C$_{10}$HgMn$_2$O$_{10}$ (P$\bar{1}$) by r2SCAN+rVV10 => lattice constant a 6.092 Å, lattice constant b 6.117 Å, lattice constant c 9.242 Å, density 2.894 g/cm³, mean distance to the nearest neighbour 1.267 Å, shortest distance from O to its first shell of neighbours 1.144 Å [experiment: a = 6.325 Å (single crystal, single-crystal X-ray diffraction, on the paper's own axes)]
TiMoAl$_6$ (Cmme), at 8 GPa by DFT (r2SCAN) => lattice constant a 5.275 Å, lattice constant b 8.255 Å, lattice constant c 10.55 Å, density 4.421 g/cm³, mean distance to the nearest neighbour 2.619 Å, mean distance from the Mo site to its 12 nearest neighbours 2.737 Å
Cs5AuO2Te (P4/mmm), +0.75% uniaxial strain along [001] by hybrid DFT (HSE06) => lattice constant a 5.988 Å, lattice constant c 9.924 Å, density 4.765 g/cm³, mean distance to the nearest neighbour 2.779 Å, shortest distance from Te to its first shell of neighbours 3.998 Å, longest distance from Te to its first shell of neighbours 4.234 Å
Sr$_2$OTe (P4/nmm) by DFT (r2SCAN) => lattice constant a 4.790 Å, lattice constant c 9.544 Å, density 4.835 g/cm³, mean distance to the nearest neighbour 2.662 Å
Cs$_3$SO$_4$H (P$\bar{4}$3m), -1% uniaxial strain along [111] by hybrid DFT (HSE06) => lattice constant a 6.004 Å, density 3.804 g/cm³, mean distance to the nearest neighbour 2.153 Å, shortest distance from O to its first shell of neighbours 1.476 Å, longest distance from O to its first shell of neighbours 1.476 Å, mean transverse strain 0.282 %
LiAgCu$_4$Ga$_2$S$_8$ (Amm2), at 15 GPa by DFT (r2SCAN) (remark: doubtful) => lattice constant a 7.567 Å, lattice constant b 7.604 Å, lattice constant c 8.999 Å
LaIn2BiTe4 (P2/m) by DFT (r2SCAN) => lattice constant a 7.975 Å, lattice constant b 4.583 Å, lattice constant c 8.290 Å, density 6.293 g/cm³, mean distance to the nearest neighbour 3.252 Å, β of the conventional cell 108.7 °
Mg$_2$SnSiN$_4$ (I$\bar{4}$2m) by hybrid DFT (HSE06) => lattice constant a 4.498 Å, lattice constant c 9.479 Å, density 4.353 g/cm³, mean distance to the nearest neighbour 1.877 Å, shortest distance from Sn to its first shell of neighbours 2.077 Å, longest distance from Sn to its first shell of neighbours 2.077 Å
PbGeTe$_6$ (P4/mmm), +0.8% biaxial strain in the (110) plane by DFT (r2SCAN) => lattice constant a 6.309 Å, lattice constant c 6.416 Å, density 6.799 g/cm³, mean distance to the nearest neighbour 3.154 Å, shortest distance from Te to its first shell of neighbours 3.154 Å, longest distance from Te to its first shell of neighbours 3.208 Å
PbSnSe$_2$ (Amm2), +2% uniaxial strain along [010] by r2SCAN+rVV10 => lattice constant a 4.277 Å, lattice constant b 4.356 Å, lattice constant c 11.90 Å, density 7.247 g/cm³, mean distance to the nearest neighbour 2.758 Å, shortest distance from Pb to its first shell of neighbours 2.855 Å
Pb$_4$Cd$_2$O$_4$BrCl$_3$ (P1), -1.5% biaxial strain in the (010) plane by r2SCAN+rVV10 => lattice constant a 6.350 Å, lattice constant b 7.065 Å, lattice constant c 7.531 Å, density 7.216 g/cm³, mean distance to the nearest neighbour 2.362 Å, shortest distance from O to its first shell of neighbours 2.120 Å
Ag$_2$SbGaSe$_4$ (Ama2) by DFT (PBEsol) => lattice constant a 8.697 Å, lattice constant b 8.307 Å, lattice constant c 11.93 Å, density 5.572 g/cm³, mean distance to the nearest neighbour 2.491 Å
Cs$_4$IrS$_4$ (C2/m) by hybrid DFT (HSE06) (remark: not the ground state) => lattice constant a 11.27 Å, lattice constant b 8.026 Å, lattice constant c 7.430 Å, density 4.297 g/cm³, mean distance to the nearest neighbour 2.821 Å, β of the conventional cell 101.5 °
AgGaCl$_3$Br (P1) by DFT (PBEsol) => lattice constant a 5.809 Å, lattice constant b 5.840 Å, lattice constant c 6.513 Å, density 3.441 g/cm³
Mn$_2$Au$_5$ (C2/m), spins ferromagnetic by DFT (r2SCAN) => lattice constant a 9.244 Å, lattice constant b 3.923 Å, lattice constant c 6.562 Å, density 15.40 g/cm³, mean distance to the nearest neighbour 2.813 Å, β of the conventional cell 97.23 °
SnGe$_3$Se$_2$Te$_2$ (R3m), -2.25% uniaxial strain along [1-100] by r2SCAN+rVV10 => lattice constant a 4.059 Å, lattice constant c 43.16 Å, density 5.979 g/cm³, mean distance to the nearest neighbour 2.743 Å, shortest distance from Ge to its first shell of neighbours 2.641 Å, longest distance from Ge to its first shell of neighbours 3.209 Å
C$_{14}$H$_4$S$_{12}$ (P$\bar{1}$) by HSE06+D3 => lattice constant a 6.322 Å, lattice constant b 6.522 Å, lattice constant c 12.27 Å, density 1.909 g/cm³, mean distance to the nearest neighbour 1.432 Å, shortest distance from H to its first shell of neighbours 1.083 Å
Cu$_3$AgZn$_2$Si$_2$Te$_8$ (C2), +1% biaxial strain in the (010) plane by DFT (r2SCAN) => lattice constant a 8.603 Å, lattice constant b 11.92 Å, lattice constant c 8.615 Å, density 5.661 g/cm³, mean distance to the nearest neighbour 2.584 Å, shortest distance from Cu to its first shell of neighbours 2.549 Å
CuSbS2 (Pnma), at 3 GPa by hybrid DFT (HSE06) => lattice constant a 5.951 Å, lattice constant b 3.743 Å, lattice constant c 14.25 Å, density 5.221 g/cm³, mean distance to the nearest neighbour 2.325 Å [experiment: CuSbS2 (chalcostibite, Pnma) at ambient pressure: density 4.95 g/cm³; CuSbS2 (orthorhombic chalcostibite, Pnma): a = 6.021, b = 3.802, c = 14.501 Å (powder XRD, on the paper's own axes)]
AuAgSn$_4$ (I$\bar{4}$m2) by DFT (r2SCAN) => lattice constant a 5.714 Å, lattice constant c 8.915 Å, density 8.895 g/cm³, mean distance to the nearest neighbour 2.805 Å
Pd$_8$Te (I4/mmm) by DFT (r2SCAN) => lattice constant a 8.330 Å, lattice constant c 4.056 Å, density 11.55 g/cm³, mean distance to the nearest neighbour 2.763 Å, shortest distance from Pd to its first shell of neighbours 2.759 Å, longest distance from Pd to its first shell of neighbours 2.838 Å
Nb$_5$Ag$_2$ (I4/mmm), +2.4% biaxial strain in the (110) plane by DFT (r2SCAN) => lattice constant a 3.359 Å, lattice constant c 22.63 Å, density 8.859 g/cm³, mean distance to the nearest neighbour 2.779 Å, shortest distance from Ag to its first shell of neighbours 2.792 Å, longest distance from Ag to its first shell of neighbours 3.359 Å
Nb$_2$GaC (R3m) by DFT (r2SCAN) => lattice constant a 3.114 Å, lattice constant c 20.58 Å, density 7.712 g/cm³, mean distance to the nearest neighbour 2.343 Å [experiment: Nb2GaC (P63/mmc): density 7.73 g/cm³ (theoretical density from lattice parameters)]
CaAgSb (Pnma) by hybrid DFT (HSE06) => lattice constant a 7.726 Å, lattice constant b 4.602 Å, lattice constant c 8.498 Å, density 5.929 g/cm³, mean distance to the nearest neighbour 2.977 Å, shortest distance from Sb to its first shell of neighbours 2.871 Å [experiment: a = 7.71, b = 4.598, c = 8.38 Å (powder XRD, on the paper's own axes)]